We ran rev-vdW-DF2 on Ge₇Se₅SnTe₃ (No. 6) (ε_biax = +4.5% in the (001) plane, all other strains zero) and found that its calculated E_g^dir is 0.728 eV.
We ran MACE-MPA-0 (machine-learned potential) on H₃NO₆Sr₂ (No. 189) and found that its volume is 11.8 Å^3/atom. Experiment gives H3NO6Sr2 (P-62m) a volume of 11.20 Å³/atom (293 K, diffraction).
When CNTaZr (No. 160) is calculated with AM05, the DOS within ~0.2 eV of E_F is 0.294 states/eV per atom and the avg. Fermi velocity v_F is 7.658 10⁵ m/s.
When Al₃InN₄ (No. 156) is calculated with HSE06@PBE, the calculated bandgap is 2.58 eV.